DFT results

Experiment gives RbMgPO4·6H2O (Pmn21) a volume of 9.68 Å³/atom (293 K, diffraction). When Rb-struvite (RbMgPO4·6H2O) is calculated with r2SCAN+rVV10, the volume is 9.2 Å³ per atom.

We ran r2SCAN fit to orders on BaNi2F6 in Fm-3m (transition: Néel) and found that its Curie-Weiss temperature by the fit to orders is -484 K, its magnon bandwidth by the fit to orders is 114 meV and its magnon speed by the fit to orders is 39.5 km/s.

We ran r2SCAN on AlCo3FeSi in P3m1 and found that its density is 7.22 g/cm³, its energy above competing phases is 9 meV/atom, its cohesive energy is 4.97 eV/atom and its states at Fermi level is 0.20 per eV per atom.

Experimentally, ZrS (NaCl type, Fm-3m) has a band gap of 0 eV (a metal, no gap). When WC-type ZrS is calculated with HSE06, the calculated band gap is 0.00 eV.

As measured, Al2Sc (Fd-3m) has a formation enthalpy of -141.6 kJ/mol (reaction calorimetry). We ran r2SCAN on Al2Sc in I41/amd and found that its energy of formation is -0.45 eV per atom.

In experiments on NbLi3O4 (C2/m), the volume is 9.39 Å³/atom (20 K, diffraction). We ran r2SCAN on NbLi3O4 in P21/m and found that its volume is 11.7 Å³ per atom.

We ran r2SCAN+rVV10 on PtCs6SeI2 in P21/m and found that its net moment is 0.00 μB per atom.

We ran constrained RPA (on PBEsol's bands without spin) on VCsCl3 in P63/mmc and found that its repulsion U in the frontier d bands by constrained RPA is 4.3 eV, its Hund's coupling J in the frontier d bands by constrained RPA is 0.40 eV, its ratio U/W of the frontier d bands by constrained RPA is 1.47 and its ratio of the cost of moving an electron between two ions to its orbitals' spread by hopping is 5.77.

When Sn2Sc3Rb3Se10 in C2/m is calculated with r2SCAN+rVV10, the net moment is 0.00 μB per atom.

When AgMgSb in P-62m is calculated with r2SCAN, the energy of formation is -0.20 eV per atom.

When RuLaBa2O6 (P-1) is measured, the volume is 15.59 Å³/atom (diffraction). When RuLaBa2O6 in P1 is calculated with r2SCAN, the volume is 15.8 Å³ per atom.

When BaCdAu2C6N6 in P1 is calculated with PBEsol, the calculated band gap is 1.15 eV.

We ran r2SCAN+rVV10 on Ni4Sc3B4C3 in I4/mmm (no spin) and found that its volume is 10.3 Å³ per atom.

We ran r2SCAN+rVV10 on SnNi2F6 in P-31m and found that its energy of formation is -2.27 eV per atom.

When LiSi2B in P42/mnm is calculated with r2SCAN, the shear modulus is 46 GPa and the Young's modulus is 120 GPa.

We ran PBE on CsWF7 in R3m and found that its calculated band gap is 4.43 eV.

When double perovskite MgPb2TeO6 in Fm-3m is calculated with r2SCANh, the calculated band gap is 4.27 eV.

When K2S2 in P-62m is calculated with r2SCAN+rVV10, the energy given off on taking up O2 is 5.30 eV per molecule and the mass that the first step takes up as O2 is 22.5 %.

We ran r2SCAN on EuAgBi in P63mc and found that its net moment is 2.33 μB per atom.

We ran HSE06 on SnZrCl6 in R-3 and found that its calculated band gap is 3.15 eV.

We ran r2SCAN on Ni3Bi2Te2 in R-3c and found that its net moment is 0.00 μB per atom.

We ran r2SCAN on orthorhombic TiLaO3 in Pnma and found that its density is 6.27 g/cm³, its energy above competing phases is -18 meV/atom, its cohesive energy is 6.95 eV/atom and its states at Fermi level is 0.10 per eV per atom.

When MoNb2TaS2 in P4mm is calculated with r2SCAN+rVV10, the density is 8.74 g/cm³, the cohesive energy is 6.43 eV/atom and the states at Fermi level is 0.51 per eV per atom.

When MoAlLi6O7F in F-43m is calculated with HSE06, the calculated band gap is 1.20 eV.